Compound & Space group & Case & Theory & Volume [Å³/atom] & experiment \\
\hline
gamma-silicon nitride & Fd3̄m & ε_biax = -1.5% in the (001) plane & DFT-PBEsol & 8 & unstrained Si3N4 (P63/m): volume 10.39 Å³/atom (150 K, diffraction) \\
CsCl-type RhY & - & uniaxial strain ∥ [001]: -1.5% & PET-OMAD-S (machine-learned potential) & 19 & unstrained RhY (Pm-3m): volume 19.77 Å³/atom (diffraction) \\
SnCoLa₂O₆ & Fm3̄m & pressurized to 5 GPa & DFT-PBE & 12 & - \\
NbTaY₂O₈ & C2 & - & DFT-PBEsol & 12 & - \\
β-SbO2 & C2/c & - & PET-OMat-S (machine-learned potential) & 13 & volume 12.66 Å³/atom (diffraction) \\
zinc-blende cadmium oxide & - & ε_biax = -0.75% in the (001) plane & LAK & 17 & unstrained CdO (Fm-3m): volume 12.94 Å³/atom (diffraction) \\
Hf₄C₃N & R3̄m & ε_biax = -0.5% in the (0001) plane & DFT-PBE & 12 & - \\
Cd₄Se₃Te & Cm & - & WC & 30 & - \\
PdCs₂F₆ & Fm3̄m & - & DFT-PBEsol & 20 & volume 20.25 Å³/atom (diffraction) \\
W2MoReS8 & Pm & - & PBE+D3(BJ) & 18 & - \\
Heusler Ni₂MnGe & Fm3̄m & uniaxial strain ∥ [001]: +3% & DFT-PBEsol & 12 & - \\
cubic sodium tungstate & - & pressurized to 20 GPa & DFT-PBE & 11 & Na2WO4 (Fd-3m) at ambient pressure: volume 13.59 Å³/atom (298 K, diffraction) \\
InGaSTe & Pmn21 & -1.5% uniaxial strain along [100] & PET-OMAD-S (machine-learned potential) & 25 & - \\
Au₂LiNa & P4/mmm & pressurized to 2 GPa & DFT-PBE & 17 & - \\
CsCl-type cobalt monosilicide & - & - & PET-OMat-S (machine-learned potential) & 11 & - \\
BiInNi₂ & Pmm2 & pressurized to 4 GPa & DFT-PBEsol & 17 & - \\